Compound & Symmetry & System & measured & Method & Average volume per atom [Å³/atom] \\
\hline
AsSeCl & C2/m, monoclinic & - & - & LDA & 23 \\
CsRbAu2O4 & Amm2, orthorhombic & external pressure of 1 GPa & - & HSE06 & 23 \\
ZnO & Pm-3n & - & ZnO (P63mc): volume 11.90 Å³/atom (293 K, diffraction) & AM05 & 15 \\
ScAu5 & P4/mmm & - & - & HSE06 & 18 \\
K4H2ClBr & P2/m, monoclinic & external pressure of 8 GPa & - & SevenNet-0 (machine-learned potential) & 22 \\
Ta5C2Ge2Sn & R3m & - & - & PBEsol & 17 \\
stannite Cu2ZnSiTe4 & I-42m & +1.5% uniaxial strain along [110] & - & HSE06 & 27 \\
VCr & Pm-3m & - & - & r2SCAN & 12 \\
CsRb3Pd2H8 & P-4, tetragonal & - & - & MACE-MPA-0 (machine-learned potential) & 22 \\
HgF2 & P3m1, trigonal & - & HgF2 (Fm-3m): volume 14.17 Å³/atom (diffraction) & r2SCAN+rVV10 & 14 \\
Ga4GeSb2Se & I-42m, tetragonal & - & - & PBEsol & 26 \\
NaAlO2 & I-42d, tetragonal & - & - & revTPSS & 12 \\